Relaxed structures from a DFT study of B on S's site in MoS2 (R3m)

They can include metastable forms and reference structures, such as a clean host or a free molecule. Learned potentials proposed many of the starting structures, and made any amorphous part.

A periodic cell (BMo16S31, charge -1), relaxed in r2SCAN+rVV10 with forces of up to 0.19 eV/Å left:
48
Lattice="6.3508 -3.6667 -6.1949 0 7.3333 -6.1949 6.3508 3.6667 6.1949" pbc="T T T"
S 4.782 0.946 -7.775
S 7.921 0.946 -7.775
S 3.209 3.668 -7.769
S 9.495 3.669 -7.769
S 4.782 6.387 -7.774
S 7.921 6.388 -7.773
B 6.352 3.671 -7.133
Mo 6.351 1.778 -6.17
Mo 4.714 4.613 -6.165
Mo 7.988 4.613 -6.165
S 6.352 -1.834 -4.688
S 4.727 0.886 -4.65
S 7.976 0.886 -4.65
S 6.351 3.666 -4.667
S 1.585 6.42 -4.686
S 11.118 6.42 -4.685
S 3.134 3.647 -4.647
S 9.569 3.647 -4.647
S 4.758 6.465 -4.646
S 7.945 6.465 -4.646
S 3.181 1.833 -1.603
S 6.352 1.826 -1.601
S 9.522 1.833 -1.602
S 4.761 4.586 -1.598
S 7.942 4.585 -1.597
S 6.351 7.331 -1.597
Mo 3.185 0.007 -0.037
Mo 6.351 0.009 -0.032
Mo 9.518 0.007 -0.036
Mo 4.766 2.749 -0.049
Mo 7.936 2.749 -0.048
Mo 1.6 2.752 -0.041
Mo 11.103 2.752 -0.041
Mo 3.182 5.495 -0.032
Mo 6.351 5.498 -0.046
Mo 9.521 5.495 -0.032
Mo 4.769 8.238 -0.031
Mo 7.934 8.238 -0.032
S 3.181 1.837 1.511
S 6.351 1.843 1.513
S 9.522 1.837 1.511
S 4.772 4.575 1.513
S 7.931 4.575 1.513
S 6.352 7.325 1.518
S 4.757 2.742 4.606
S 7.946 2.742 4.605
S 6.351 5.508 4.6
Mo 6.351 3.668 6.147

A periodic cell (BMo16S31, charge +1), relaxed in r2SCAN+rVV10 with forces of up to 0.23 eV/Å left:
48
Lattice="6.3508 -3.6667 -6.1949 0 7.3333 -6.1949 6.3508 3.6667 6.1949" pbc="T T T"
S 4.775 6.368 -7.764
S 7.935 6.368 -7.763
S 4.772 0.955 -7.746
S 7.931 0.955 -7.748
B 6.351 3.773 -7.018
Mo 3.176 1.845 -6.184
Mo 6.352 1.76 -6.175
Mo 9.528 1.845 -6.186
Mo 4.647 4.603 -6.144
Mo 8.055 4.601 -6.144
S 6.353 -1.836 -4.69
S 6.351 3.667 -4.708
S 1.579 6.435 -4.677
S 11.128 6.433 -4.675
S 4.753 0.877 -4.633
S 7.952 0.876 -4.635
S 3.111 3.649 -4.591
S 9.594 3.647 -4.592
S 4.75 6.469 -4.643
S 7.957 6.465 -4.641
S 3.184 1.832 -1.589
S 6.354 1.83 -1.573
S 9.522 1.831 -1.586
S 4.76 4.601 -1.557
S 7.947 4.6 -1.556
S 3.175 7.329 -1.562
S 6.352 7.324 -1.563
S 9.53 7.33 -1.561
Mo 3.188 0.003 -0.039
Mo 6.354 -0.007 -0.035
Mo 9.519 0.002 -0.035
Mo 4.759 2.743 -0.028
Mo 7.946 2.744 -0.026
Mo 1.598 2.753 -0.044
Mo 11.107 2.753 -0.041
Mo 6.353 5.501 0
Mo 4.781 8.242 -0.005
Mo 7.923 8.242 -0.006
S 3.171 1.834 1.516
S 6.352 1.832 1.513
S 9.535 1.834 1.519
S 4.767 4.569 1.541
S 7.938 4.57 1.544
S 6.353 7.336 1.557
S 4.765 2.735 4.619
S 7.941 2.734 4.617
S 6.352 5.501 4.605
Mo 6.353 3.667 6.148

A periodic cell (BMo16S31, charge +1, atomic moments summing to 1.8 μB), relaxed in r2SCAN+rVV10 with forces of up to 0.20 eV/Å left:
48
Lattice="6.3508 -3.6667 -6.1949 0 7.3333 -6.1949 6.3508 3.6667 6.1949" pbc="T T T"
S 4.775 0.947 -7.76
S 7.93 0.946 -7.762
S 4.765 6.377 -7.766
S 7.939 6.377 -7.766
B 6.352 3.754 -7.021
Mo 6.353 1.749 -6.164
Mo 4.656 4.609 -6.145
Mo 8.047 4.608 -6.146
S 6.352 -1.827 -4.69
S 6.352 3.665 -4.718
S 1.579 6.43 -4.675
S 11.124 6.429 -4.674
S 4.741 0.879 -4.64
S 7.964 0.879 -4.64
S 3.111 3.642 -4.61
S 9.593 3.643 -4.611
S 4.748 6.472 -4.643
S 7.955 6.47 -4.643
S 3.18 1.827 -1.598
S 6.352 1.822 -1.591
S 9.524 1.827 -1.598
S 4.762 4.59 -1.576
S 7.943 4.59 -1.576
S 3.167 7.332 -1.567
S 6.352 7.327 -1.571
S 9.537 7.332 -1.567
Mo 3.172 0.005 -0.036
Mo 6.352 -0.01 -0.036
Mo 9.53 0.004 -0.035
Mo 1.603 2.749 -0.045
Mo 4.763 2.743 -0.042
Mo 7.94 2.743 -0.042
Mo 11.101 2.748 -0.044
Mo 3.181 5.503 -0.01
Mo 6.352 5.493 -0.025
Mo 9.523 5.504 -0.009
Mo 4.775 8.241 -0.012
Mo 7.929 8.24 -0.012
S 3.178 1.836 1.512
S 6.352 1.834 1.509
S 9.526 1.836 1.513
S 4.771 4.566 1.526
S 7.933 4.566 1.527
S 6.352 7.329 1.539
S 4.768 2.738 4.613
S 7.936 2.738 4.613
S 6.352 5.503 4.602
Mo 6.352 3.669 6.154

A periodic cell (BMo16S31, charge -2, atomic moments summing to 0.7 μB), relaxed in r2SCAN+rVV10 with forces of up to 0.17 eV/Å left:
48
Lattice="6.3508 -3.6667 -6.1949 0 7.3333 -6.1949 6.3508 3.6667 6.1949" pbc="T T T"
S 4.787 0.954 -7.773
S 7.916 0.954 -7.772
S 3.211 3.67 -7.762
S 9.492 3.67 -7.761
S 4.783 6.383 -7.771
S 7.92 6.382 -7.77
B 6.352 3.678 -7.299
Mo 6.351 1.84 -6.175
Mo 4.782 4.574 -6.183
Mo 7.921 4.575 -6.181
S 6.351 -1.833 -4.678
S 4.739 0.906 -4.651
S 7.964 0.907 -4.651
S 3.154 3.65 -4.657
S 9.55 3.65 -4.657
S 1.585 6.419 -4.677
S 4.767 6.443 -4.657
S 7.937 6.444 -4.656
S 11.118 6.419 -4.677
S 6.351 3.658 -4.586
S 3.175 1.835 -1.595
S 6.351 1.822 -1.603
S 9.527 1.835 -1.595
S 4.761 4.587 -1.596
S 7.942 4.586 -1.597
S 6.352 7.327 -1.595
Mo 3.178 0.004 -0.033
Mo 6.351 0.006 -0.029
Mo 9.524 0.004 -0.033
Mo 1.589 2.759 -0.035
Mo 4.77 2.751 -0.046
Mo 7.933 2.751 -0.046
Mo 11.113 2.759 -0.035
Mo 3.18 5.492 -0.029
Mo 6.352 5.495 -0.041
Mo 9.523 5.492 -0.029
Mo 4.777 8.241 -0.027
Mo 7.927 8.242 -0.028
S 3.18 1.838 1.511
S 6.352 1.841 1.522
S 9.522 1.839 1.511
S 4.771 4.575 1.518
S 7.932 4.574 1.518
S 6.352 7.319 1.527
S 4.756 2.744 4.61
S 7.946 2.744 4.61
S 6.351 5.51 4.605
Mo 6.352 3.668 6.155

A periodic cell (BMo16S31, atomic moments summing to 0.9 μB), relaxed in r2SCAN+rVV10 with forces of up to 0.20 eV/Å left:
48
Lattice="6.3508 -3.6667 -6.1949 0 7.3333 -6.1949 6.3508 3.6667 6.1949" pbc="T T T"
S 4.776 0.948 -7.763
S 7.928 0.948 -7.763
S 3.191 3.666 -7.767
S 4.775 6.381 -7.773
S 7.928 6.381 -7.773
B 6.349 3.728 -7.082
Mo 6.351 1.767 -6.176
Mo 4.681 4.608 -6.16
Mo 8.021 4.608 -6.161
S 6.352 -1.835 -4.688
S 6.352 3.666 -4.693
S 1.583 6.426 -4.681
S 11.121 6.426 -4.681
S 4.741 0.882 -4.645
S 7.963 0.883 -4.646
S 3.125 3.647 -4.622
S 9.578 3.648 -4.623
S 4.754 6.464 -4.647
S 7.95 6.463 -4.648
S 3.182 1.832 -1.596
S 6.352 1.831 -1.588
S 9.522 1.832 -1.595
S 4.762 4.593 -1.579
S 7.943 4.593 -1.578
S 3.162 7.333 -1.573
S 6.352 7.328 -1.582
Mo 3.186 0.005 -0.038
Mo 6.352 0.002 -0.037
Mo 9.518 0.005 -0.038
Mo 4.763 2.747 -0.038
Mo 7.941 2.747 -0.038
Mo 1.599 2.752 -0.042
Mo 11.105 2.752 -0.042
Mo 3.181 5.504 -0.015
Mo 6.352 5.501 -0.024
Mo 9.523 5.504 -0.014
Mo 4.775 8.239 -0.02
Mo 7.929 8.239 -0.02
S 3.176 1.835 1.514
S 6.352 1.837 1.512
S 9.528 1.834 1.514
S 4.769 4.573 1.526
S 7.935 4.573 1.527
S 6.352 7.331 1.537
S 4.762 2.738 4.611
S 7.942 2.739 4.611
S 6.352 5.503 4.603
Mo 6.352 3.667 6.149

A periodic cell (BMo16S31, charge -1), relaxed in r2SCAN+rVV10 with forces of up to 0.16 eV/Å left:
48
Lattice="6.3508 -3.6667 -6.1949 0 7.3333 -6.1949 6.3508 3.6667 6.1949" pbc="T T T"
Mo 6.353 3.669 -12.363
S 6.353 -1.833 -7.719
S 6.353 3.667 -7.741
S 1.589 6.418 -7.718
S 11.116 6.418 -7.718
Mo 4.752 -0.915 -6.174
Mo 6.353 1.779 -6.24
Mo 1.585 4.572 -6.18
Mo 4.717 4.611 -6.241
Mo 7.989 4.611 -6.24
Mo 3.187 7.34 -6.174
Mo 9.519 7.341 -6.174
B 6.353 3.669 -5.273
S 6.353 -1.825 -4.619
S 4.78 0.945 -4.637
S 7.926 0.944 -4.636
S 3.209 3.665 -4.64
S 9.497 3.665 -4.639
S 1.595 6.409 -4.622
S 4.784 6.389 -4.633
S 7.922 6.389 -4.633
S 11.111 6.41 -4.621
S 4.759 -0.871 -1.565
S 7.947 -0.871 -1.564
S 1.626 4.552 -1.564
S 11.08 4.552 -1.564
S 3.219 7.316 -1.566
S 9.487 7.316 -1.566
S 3.184 1.835 -1.529
S 6.353 1.845 -1.532
S 9.522 1.835 -1.529
S 4.78 4.572 -1.534
S 7.926 4.572 -1.534
S 6.352 7.325 -1.534
Mo 6.353 0.009 0.013
Mo 4.768 2.748 0.03
Mo 7.937 2.748 0.031
Mo 1.603 2.751 0.02
Mo 3.185 5.494 0.008
Mo 6.353 5.497 0.028
Mo 9.52 5.494 0.008
Mo 4.77 8.238 0.015
S 3.183 1.833 1.587
S 6.353 1.826 1.583
S 9.523 1.833 1.587
S 4.761 4.585 1.578
S 7.944 4.585 1.578
S 6.353 7.33 1.583

A periodic cell (BMo16S31, charge +1), relaxed in r2SCAN+rVV10 with forces of up to 0.20 eV/Å left:
48
Lattice="6.3508 -3.6667 -6.1949 0 7.3333 -6.1949 6.3508 3.6667 6.1949" pbc="T T T"
Mo 6.352 3.666 -12.336
S 6.352 -1.828 -7.676
S 6.351 3.655 -7.665
S 1.581 6.424 -7.701
S 11.123 6.424 -7.701
Mo 8.06 4.607 -6.252
Mo 3.179 1.841 -6.18
Mo 6.35 1.754 -6.192
Mo 9.524 1.842 -6.178
Mo 4.643 4.606 -6.249
Mo 6.352 7.329 -6.158
Mo 4.755 -0.912 -6.122
Mo 7.948 -0.912 -6.122
Mo 3.186 7.338 -6.147
Mo 9.518 7.338 -6.148
B 6.354 3.78 -5.39
S 6.352 -1.838 -4.581
S 4.773 0.956 -4.61
S 7.929 0.957 -4.61
S 3.185 3.67 -4.623
S 9.517 3.673 -4.624
S 1.588 6.405 -4.608
S 4.774 6.368 -4.625
S 7.93 6.368 -4.625
S 11.116 6.405 -4.609
S 7.959 -0.859 -1.552
S 3.249 7.299 -1.59
S 9.456 7.3 -1.589
S 4.745 -0.861 -1.55
S 3.173 1.844 -1.489
S 6.351 1.848 -1.485
S 9.531 1.844 -1.49
S 1.602 4.538 -1.536
S 11.101 4.538 -1.537
S 4.769 4.562 -1.51
S 7.934 4.562 -1.511
S 6.353 7.315 -1.536
Mo 6.351 5.497 0.035
Mo 4.784 8.238 0.018
Mo 7.92 8.238 0.019
Mo 4.757 2.746 0.066
Mo 7.946 2.746 0.065
S 3.179 1.827 1.617
S 6.352 1.824 1.599
S 9.524 1.827 1.617
S 4.753 4.607 1.593
S 7.951 4.606 1.592
S 6.351 7.331 1.586

A periodic cell (BMo16S31, charge +1, atomic moments summing to 1.8 μB), relaxed in r2SCAN+rVV10 with forces of up to 0.22 eV/Å left:
48
Lattice="6.3508 -3.6667 -6.1949 0 7.3333 -6.1949 6.3508 3.6667 6.1949" pbc="T T T"
Mo 6.352 3.671 -12.358
S 6.352 -1.827 -7.7
S 6.353 3.662 -7.681
S 1.58 6.424 -7.721
S 11.122 6.425 -7.72
Mo 4.651 4.612 -6.261
Mo 8.055 4.605 -6.259
Mo 4.75 -0.917 -6.155
Mo 7.956 -0.916 -6.157
Mo 3.172 1.837 -6.192
Mo 6.36 1.755 -6.228
Mo 3.169 7.338 -6.166
Mo 6.353 7.323 -6.173
Mo 9.533 7.339 -6.166
B 6.346 3.762 -5.392
S 6.353 -1.827 -4.606
S 4.78 0.956 -4.636
S 7.931 0.953 -4.632
S 3.187 3.669 -4.636
S 9.518 3.666 -4.637
S 1.583 6.407 -4.62
S 4.767 6.381 -4.637
S 7.938 6.379 -4.637
S 11.119 6.407 -4.62
S 4.749 -0.861 -1.565
S 7.957 -0.865 -1.563
S 1.614 4.54 -1.564
S 11.097 4.543 -1.558
S 3.246 7.305 -1.597
S 9.46 7.303 -1.597
S 3.18 1.835 -1.515
S 6.354 1.839 -1.514
S 9.526 1.838 -1.514
S 4.779 4.561 -1.528
S 7.93 4.561 -1.529
S 6.353 7.317 -1.542
Mo 4.765 2.742 0.042
Mo 7.941 2.744 0.043
Mo 3.18 5.501 -0.001
Mo 6.354 5.491 0.025
Mo 4.775 8.239 0.005
Mo 7.93 8.238 0.006
S 3.18 1.829 1.596
S 6.353 1.819 1.587
S 9.526 1.83 1.598
S 4.757 4.595 1.573
S 7.949 4.595 1.576
S 6.352 7.333 1.569

A periodic cell (BMo16S31, atomic moments summing to 0.9 μB), relaxed in r2SCAN+rVV10 with forces of up to 0.20 eV/Å left:
48
Lattice="6.3508 -3.6667 -6.1949 0 7.3333 -6.1949 6.3508 3.6667 6.1949" pbc="T T T"
Mo 6.353 3.666 -12.357
S 6.353 -1.833 -7.707
S 6.352 3.658 -7.722
S 1.587 6.42 -7.717
S 11.12 6.42 -7.717
Mo 4.687 4.605 -6.252
Mo 8.018 4.606 -6.254
Mo 4.754 -0.914 -6.16
Mo 7.951 -0.914 -6.16
Mo 3.174 1.834 -6.194
Mo 6.351 1.766 -6.23
Mo 3.188 7.338 -6.169
Mo 6.353 7.336 -6.178
Mo 9.518 7.337 -6.17
B 6.355 3.721 -5.318
S 6.353 -1.832 -4.609
S 4.778 0.951 -4.636
S 7.927 0.952 -4.636
S 3.2 3.666 -4.641
S 9.505 3.668 -4.642
S 1.593 6.407 -4.622
S 4.781 6.376 -4.637
S 7.926 6.376 -4.637
S 11.113 6.407 -4.623
S 4.754 -0.868 -1.564
S 7.951 -0.867 -1.565
S 1.615 4.544 -1.562
S 11.09 4.544 -1.563
S 3.233 7.308 -1.586
S 9.473 7.308 -1.586
S 3.181 1.838 -1.518
S 6.353 1.847 -1.518
S 9.525 1.838 -1.518
S 4.776 4.568 -1.532
S 7.93 4.568 -1.532
S 6.353 7.322 -1.542
Mo 4.763 2.748 0.038
Mo 7.943 2.748 0.038
Mo 3.181 5.502 0.002
Mo 6.353 5.498 0.023
Mo 4.776 8.238 0.009
Mo 7.93 8.237 0.01
S 3.181 1.831 1.592
S 6.353 1.828 1.582
S 9.525 1.83 1.592
S 4.757 4.598 1.576
S 7.949 4.597 1.576
S 6.353 7.33 1.576

A periodic cell (BMo32S63, atomic moments summing to 0.9 μB), relaxed in r2SCAN+rVV10 with forces of up to 0.34 eV/Å left:
96
Lattice="-12.7017 0 0 -6.3508 -11 0 -6.3508 -3.6667 12.3898" pbc="T T T"
S -15.878 -9.164 1.55
S -12.702 -9.163 1.551
S -9.525 -9.165 1.55
S -6.35 -9.171 1.551
S -14.289 -6.415 1.551
S -11.114 -6.415 1.551
S -7.938 -6.417 1.552
S -4.763 -6.417 1.551
S -12.702 -3.663 1.552
S -9.527 -3.663 1.552
S -6.351 -3.664 1.553
S -3.173 -3.663 1.552
S -11.119 -0.91 1.553
S -7.94 -0.911 1.551
S -4.761 -0.912 1.551
S -1.581 -0.91 1.553
S -15.906 -10.997 4.649
S -12.702 -11.003 4.633
S -17.479 -8.279 4.644
S -14.295 -8.256 4.642
S -11.108 -8.257 4.641
S -7.922 -8.281 4.645
S -15.882 -5.498 4.626
S -12.703 -5.494 4.636
S -9.523 -5.498 4.626
S -6.35 -5.503 4.637
S -14.277 -2.723 4.645
S -11.129 -2.72 4.647
S -7.94 -2.744 4.64
S -4.758 -2.744 4.64
S -9.497 -10.998 4.651
B -19.049 -10.967 5.317
Mo -9.53 -12.833 6.2
Mo -14.287 -10.098 6.195
Mo -11.12 -10.097 6.193
Mo -7.994 -10.049 6.246
Mo -15.886 -7.322 6.189
Mo -12.701 -7.332 6.18
Mo -9.517 -7.324 6.186
Mo -6.35 -7.328 6.195
Mo -14.303 -4.581 6.187
Mo -11.104 -4.579 6.184
Mo -7.941 -4.586 6.181
Mo -4.763 -4.585 6.183
Mo -12.708 -1.897 6.243
Mo -9.521 -1.833 6.196
Mo -6.351 -1.833 6.187
Mo -17.41 -10.044 6.25
S -19.052 -11.006 7.721
S -12.701 -11.004 7.745
S -14.289 -8.248 7.729
S -11.114 -8.248 7.729
S -15.878 -5.498 7.738
S -12.702 -5.501 7.726
S -9.526 -5.498 7.734
S -6.351 -5.493 7.735
S -7.932 -2.758 7.738
S -4.769 -2.757 7.741
S -15.839 -11.019 7.775
S -9.564 -11.016 7.775
S -17.455 -8.207 7.772
S -7.948 -8.208 7.769
S -14.318 -2.781 7.769
S -11.087 -2.779 7.764
S -22.229 -12.83 10.832
S -19.053 -12.828 10.831
S -15.877 -12.83 10.832
S -12.702 -12.827 10.826
S -20.639 -10.08 10.832
S -17.466 -10.08 10.833
S -14.289 -10.078 10.833
S -11.115 -10.078 10.833
S -19.052 -7.329 10.835
S -15.875 -7.329 10.835
S -12.702 -7.329 10.835
S -9.528 -7.329 10.834
S -17.462 -4.581 10.828
S -14.289 -4.58 10.834
S -11.114 -4.58 10.834
S -7.941 -4.581 10.828
Mo -22.231 -14.663 12.386
Mo -19.053 -14.663 12.386
Mo -15.875 -14.663 12.386
Mo -20.642 -11.914 12.385
Mo -17.465 -11.914 12.385
Mo -14.288 -11.915 12.386
Mo -11.117 -11.915 12.385
Mo -19.053 -9.163 12.387
Mo -15.877 -9.163 12.387
Mo -12.702 -9.163 12.388
Mo -9.528 -9.163 12.386
Mo -17.466 -6.411 12.387
Mo -14.29 -6.412 12.388
Mo -11.115 -6.412 12.388
Mo -7.939 -6.411 12.387
Mo -6.351 -3.663 12.377

A periodic cell (BMo32S63, charge -1), relaxed in r2SCAN+rVV10:
96
Lattice="-12.7017 0 0 -6.3508 -11 0 -6.3508 -3.6667 12.3898" pbc="T T T"
Mo -15.88 -10.999 0.005
Mo -12.702 -10.998 0.004
Mo -9.524 -10.998 0.005
Mo -14.291 -8.248 0.002
Mo -11.113 -8.248 0.002
Mo -7.937 -8.25 0.004
Mo -4.766 -8.249 0.004
Mo -12.702 -5.497 0.002
Mo -9.526 -5.498 0.004
Mo -6.351 -5.498 0.006
Mo -3.176 -5.498 0.004
Mo -11.115 -2.746 0.004
Mo -7.939 -2.748 0.006
Mo -4.763 -2.748 0.006
Mo -1.588 -2.746 0.005
S -15.878 -9.165 1.559
S -12.702 -9.164 1.558
S -9.526 -9.165 1.559
S -6.351 -9.172 1.562
S -14.289 -6.415 1.558
S -11.114 -6.415 1.558
S -7.939 -6.417 1.559
S -4.763 -6.417 1.56
S -12.702 -3.664 1.559
S -9.528 -3.664 1.56
S -6.351 -3.665 1.561
S -3.173 -3.664 1.561
S -11.121 -0.911 1.562
S -7.941 -0.913 1.56
S -4.761 -0.913 1.56
S -1.581 -0.911 1.562
S -12.702 -11.002 4.635
S -14.296 -8.253 4.645
S -11.108 -8.254 4.645
S -7.923 -8.274 4.65
S -15.88 -5.498 4.634
S -12.702 -5.492 4.644
S -9.523 -5.497 4.633
S -6.351 -5.502 4.64
S -11.127 -2.723 4.649
S -7.94 -2.748 4.64
S -4.76 -2.748 4.641
S -15.906 -10.999 4.65
S -9.496 -10.997 4.651
S -17.48 -8.275 4.651
S -14.273 -2.723 4.651
B -19.051 -10.996 5.276
Mo -9.53 -12.833 6.2
Mo -17.422 -10.057 6.247
Mo -14.286 -10.093 6.198
Mo -11.118 -10.094 6.198
Mo -7.98 -10.057 6.246
Mo -15.885 -7.323 6.198
Mo -12.702 -7.332 6.191
Mo -9.519 -7.323 6.196
Mo -6.351 -7.327 6.201
Mo -14.301 -4.58 6.197
Mo -11.104 -4.579 6.196
Mo -7.938 -4.581 6.19
Mo -4.765 -4.582 6.19
Mo -12.701 -1.879 6.244
Mo -9.522 -1.834 6.2
Mo -6.351 -1.833 6.19
S -12.702 -11.003 7.749
S -14.29 -8.249 7.74
S -11.113 -8.249 7.74
S -15.88 -5.497 7.748
S -12.702 -5.498 7.74
S -9.524 -5.497 7.747
S -6.352 -5.491 7.748
S -7.932 -2.754 7.748
S -4.77 -2.753 7.747
S -19.052 -10.999 7.753
S -15.843 -11.014 7.775
S -9.56 -11.013 7.774
S -17.461 -8.211 7.775
S -7.944 -8.21 7.774
S -14.318 -2.771 7.772
S -11.084 -2.772 7.773
S -22.228 -12.832 10.839
S -19.052 -12.831 10.838
S -15.876 -12.832 10.839
S -12.701 -12.829 10.834
S -20.64 -10.081 10.838
S -17.464 -10.081 10.838
S -14.288 -10.081 10.84
S -11.114 -10.081 10.84
S -19.052 -7.331 10.839
S -15.875 -7.331 10.84
S -12.701 -7.332 10.84
S -9.527 -7.331 10.84
S -17.462 -4.583 10.835
S -14.289 -4.582 10.84
S -11.114 -4.583 10.841
S -7.941 -4.583 10.835
Mo -6.351 -3.664 12.385

A periodic cell (BMo16S31, net moment 1 μB), relaxed in HSE06 with forces of up to 0.16 eV/Å left:
48
Lattice="6.3508 -3.6667 -6.1949 0 7.3333 -6.1949 6.3508 3.6667 6.1949" pbc="T T T"
S 3.185 3.669 -7.754
S 9.518 3.669 -7.754
S 4.771 6.38 -7.754
S 7.932 6.381 -7.755
S 7.93 0.95 -7.743
S 4.772 0.95 -7.743
B 6.35 3.737 -7.055
Mo 6.352 1.766 -6.178
Mo 4.676 4.6 -6.161
Mo 8.027 4.6 -6.161
S 6.352 -1.832 -4.703
S 4.738 0.886 -4.663
S 7.966 0.886 -4.664
S 6.352 3.667 -4.708
S 1.58 6.427 -4.696
S 11.124 6.427 -4.696
S 4.754 6.459 -4.666
S 7.95 6.458 -4.666
S 3.12 3.647 -4.638
S 9.583 3.647 -4.639
S 3.18 1.831 -1.577
S 6.352 1.828 -1.571
S 9.523 1.831 -1.577
S 4.762 4.591 -1.564
S 7.941 4.592 -1.563
S 6.352 7.33 -1.565
Mo 3.184 0.003 -0.036
Mo 6.352 -0.003 -0.037
Mo 9.52 0.002 -0.035
Mo 4.762 2.744 -0.04
Mo 7.942 2.744 -0.04
Mo 1.599 2.753 -0.04
Mo 11.105 2.753 -0.04
Mo 3.188 5.509 -0.016
Mo 6.352 5.5 -0.028
Mo 9.517 5.509 -0.016
Mo 4.778 8.243 -0.02
Mo 7.927 8.243 -0.02
S 3.177 1.834 1.496
S 6.352 1.834 1.49
S 9.527 1.833 1.496
S 4.771 4.571 1.505
S 7.933 4.571 1.506
S 6.352 7.329 1.517
S 4.764 2.743 4.63
S 7.939 2.743 4.63
S 6.351 5.507 4.621
Mo 6.352 3.671 6.152

A periodic cell (BMo16S31, charge -1), relaxed in HSE06 with forces of up to 0.12 eV/Å left:
48
Lattice="6.3508 -3.6667 -6.1949 0 7.3333 -6.1949 6.3508 3.6667 6.1949" pbc="T T T"
S 4.781 0.947 -7.756
S 7.92 0.947 -7.756
S 3.208 3.669 -7.75
S 4.781 6.388 -7.755
S 7.921 6.388 -7.754
S 9.494 3.67 -7.75
B 6.352 3.672 -7.114
Mo 6.352 1.777 -6.17
Mo 4.715 4.612 -6.165
Mo 7.989 4.612 -6.165
S 6.352 -1.834 -4.708
S 4.727 0.886 -4.669
S 7.976 0.886 -4.669
S 3.134 3.647 -4.666
S 9.569 3.647 -4.666
S 6.351 3.666 -4.686
S 1.585 6.42 -4.705
S 11.118 6.42 -4.704
S 4.758 6.465 -4.665
S 7.945 6.465 -4.665
S 3.18 1.833 -1.584
S 6.351 1.827 -1.582
S 9.522 1.833 -1.583
S 4.76 4.586 -1.579
S 7.942 4.586 -1.578
S 6.351 7.331 -1.578
Mo 3.185 0.007 -0.037
Mo 6.352 0.008 -0.032
Mo 9.518 0.007 -0.036
Mo 4.767 2.748 -0.049
Mo 7.937 2.748 -0.048
Mo 1.6 2.751 -0.041
Mo 11.103 2.751 -0.041
Mo 3.183 5.494 -0.032
Mo 6.352 5.497 -0.046
Mo 9.521 5.494 -0.032
Mo 4.769 8.237 -0.031
Mo 7.934 8.238 -0.032
S 3.181 1.837 1.492
S 6.351 1.844 1.494
S 9.522 1.837 1.492
S 4.772 4.575 1.494
S 7.931 4.575 1.494
S 6.352 7.325 1.499
S 4.756 2.743 4.625
S 7.945 2.743 4.624
S 6.351 5.509 4.619
Mo 6.352 3.668 6.147

A periodic cell (BMo16S31, charge -2, net moment 1 μB), relaxed in HSE06:
48
Lattice="6.3508 -3.6667 -6.1949 0 7.3333 -6.1949 6.3508 3.6667 6.1949" pbc="T T T"
S 4.79 0.955 -7.753
S 7.912 0.955 -7.753
S 4.778 6.382 -7.753
S 7.924 6.382 -7.753
S 3.212 3.672 -7.747
S 9.49 3.672 -7.746
B 6.351 3.675 -7.293
Mo 6.352 1.844 -6.168
Mo 4.792 4.568 -6.182
Mo 7.912 4.569 -6.181
S 6.351 -1.833 -4.697
S 4.739 0.906 -4.669
S 7.964 0.906 -4.669
S 3.157 3.652 -4.678
S 9.547 3.652 -4.678
S 1.585 6.419 -4.694
S 4.766 6.44 -4.677
S 7.938 6.441 -4.677
S 11.118 6.419 -4.694
S 6.352 3.658 -4.599
S 3.172 1.835 -1.575
S 6.351 1.822 -1.577
S 9.529 1.835 -1.575
S 4.757 4.588 -1.574
S 7.945 4.588 -1.574
S 6.351 7.33 -1.575
Mo 3.174 0.003 -0.032
Mo 6.352 -0.002 -0.03
Mo 9.529 0.003 -0.032
Mo 4.764 2.748 -0.046
Mo 7.939 2.748 -0.046
Mo 1.592 2.758 -0.032
Mo 11.112 2.759 -0.032
Mo 3.176 5.495 -0.029
Mo 6.352 5.496 -0.043
Mo 9.528 5.495 -0.029
Mo 4.775 8.244 -0.028
Mo 7.929 8.245 -0.028
S 3.18 1.837 1.494
S 6.351 1.839 1.494
S 9.523 1.837 1.494
S 4.77 4.575 1.494
S 7.933 4.576 1.494
S 6.352 7.322 1.503
S 4.757 2.747 4.63
S 7.945 2.747 4.63
S 6.351 5.511 4.63
Mo 6.352 3.667 6.158

A periodic cell (BMo16S31, charge +1, net moment 2 μB), relaxed in HSE06 with forces of up to 0.14 eV/Å left:
48
Lattice="6.3508 -3.6667 -6.1949 0 7.3333 -6.1949 6.3508 3.6667 6.1949" pbc="T T T"
S 4.775 0.948 -7.741
S 7.929 0.947 -7.743
S 3.185 3.666 -7.743
S 9.518 3.666 -7.743
S 4.764 6.378 -7.747
S 7.939 6.378 -7.747
B 6.352 3.755 -7.002
Mo 6.353 1.749 -6.164
Mo 4.657 4.609 -6.145
Mo 8.048 4.607 -6.146
S 6.352 -1.827 -4.709
S 4.741 0.879 -4.659
S 7.964 0.879 -4.659
S 6.352 3.665 -4.737
S 1.579 6.43 -4.694
S 11.124 6.429 -4.693
S 4.748 6.472 -4.662
S 7.955 6.47 -4.662
S 3.111 3.642 -4.629
S 9.593 3.643 -4.63
S 3.18 1.828 -1.579
S 6.352 1.823 -1.572
S 9.523 1.828 -1.579
S 4.761 4.591 -1.557
S 7.943 4.591 -1.557
S 6.352 7.328 -1.552
S 4.767 10.072 -1.563
S 7.935 10.072 -1.563
Mo 3.173 0.004 -0.036
Mo 6.352 -0.011 -0.036
Mo 9.531 0.003 -0.035
Mo 1.603 2.748 -0.045
Mo 4.764 2.742 -0.042
Mo 7.941 2.742 -0.042
Mo 11.101 2.748 -0.044
Mo 3.181 5.502 -0.01
Mo 6.353 5.492 -0.025
Mo 9.523 5.503 -0.009
Mo 4.775 8.24 -0.012
Mo 7.929 8.239 -0.012
S 3.178 1.836 1.493
S 6.352 1.834 1.49
S 9.527 1.836 1.494
S 4.771 4.566 1.507
S 7.933 4.566 1.507
S 6.352 7.329 1.52
S 6.352 5.504 4.622
Mo 6.352 3.668 6.154
